[MACE-MPA-0 (machine-learned potential)] C15 Cr2Ta: V/N = 13.9 Å^3/atom; vs observed: Cr2Ta (P63/mmc): volume = 14.11 Å³/atom (diffraction)
[HSE06@PBE] artroeite (AlF3H2O2Pb), biaxially strained by +2.4% in the (001) plane: calculated Eg (direct) = 6.096 eV
[PET-MAD-S 1.6+D3(BJ) (machine-learned potential)] Al3GaIn2N6 [Cm], +1.2% strain applied along the [100] axis: V/N = 12.1 Å^3/atom
[PBEsol] ordered Zr0.5Ti0.5C [R-3m]: calculated electronic band gap = 0.00 eV
[rVV10] SSeSnZn [Pmc21]: DOS near EF (about ±0.4 eV) = 0.055 states/eV per atom, ω_max(Γ) of the simulation cell = 301.3 cm^-1
[PBEsol] Ta5NbC6 [Pmmm], +0.75% biaxial strain in the (001) plane: unit cell dimension a = 3.163 angstrom, b lattice parameter = 4.476 angstrom, unit-cell parameter c = 9.377 angstrom, D_calc = 13.38 g cm⁻³, mean nearest-neighbor separation = 2.220 angstrom, shortest bond length from Ta to its first coordination sphere = 2.214 angstrom
[PBE+U] CoCs2F6Mn [P4/mmm]: V/N = 16.4 Å^3/atom
[PBE+D3] α-lithium aluminate [R-3m], at 3 gigapascals: calculated electronic band gap = 6.53 eV
[HSEsol] AlN4Y3 [P3m1]: calculated Eg (direct) = 3.097 eV
[TPSS] 4H-gold [P63/mmc], -0.75% strain applied along the [0001] axis: calculated electronic band gap = 0.00 eV; vs observed: unstrained Au (Fm-3m): band gap = 0 eV (a metal, no gap)
[MACE-MPA-0 (machine-learned potential)] NiRu [P4/mmm]: K0 = 254 GPa
[PW91] HfO5W [I4mm]: V/N = 19.5 Å^3/atom